Computed values

C₈H₇N₃O₂ (space group P1̄, #2)
functional: r²SCAN+rVV10
volume: 9.3 Å³/atom
lab value: volume 10.12 Å³/atom (298 K, diffraction)

ordered TcSe₀.₅S₁.₅ (space group P1̄, #2)
functional: r²SCAN+rVV10
mean Bader basin volume (Tc): 12.5 Å³
mean Bader basin volume (Se): 24.2 Å³
mean Bader basin volume (S): 21.4 Å³